DFT results

[DFT (LDA)] ORb (Immm) (remark: without LO-TO splitting): highest zone-center phonon = 857 cm-1 [experiment: highest zone-centre phonon = 782 cm⁻¹ (powder, Raman)]
[vdW-DF-cx] MgO₃Zn₂ (P3m1), under biaxial strain of +1.5% in the (0001) plane, other dimensions fixed (remark: without LO-TO splitting): highest zone-center phonon = 566 cm-1
[DFT-PBEsol] B2 AuZn, under biaxial strain of -3.6% in the (001) plane, other dimensions fixed (remark: without LO-TO splitting): highest zone-center phonon = 184 cm-1
[DFT-PBE] RbBe2BO3F2 (R32) (remark: without LO-TO splitting): highest zone-center phonon = 1265 cm-1
[DFT-PBEsol] B2 RhAl (Pm-3m) (remark: without LO-TO splitting): highest zone-center phonon = 288 cm-1
[RPBE] I₂NaTl (P4/mmm) (remark: without LO-TO splitting): highest zone-center phonon = 91 cm-1
[rSCAN] antifluorite Li₂Te, uniaxial [001] strain of +2.25%, laterally clamped (remark: without LO-TO splitting): highest zone-center phonon = 295 cm-1
[SevenNet-l3i5 (machine-learned potential)] Ge₃Sb₄ (I4̄3d) (remark: without LO-TO splitting): highest zone-center phonon = 197 cm-1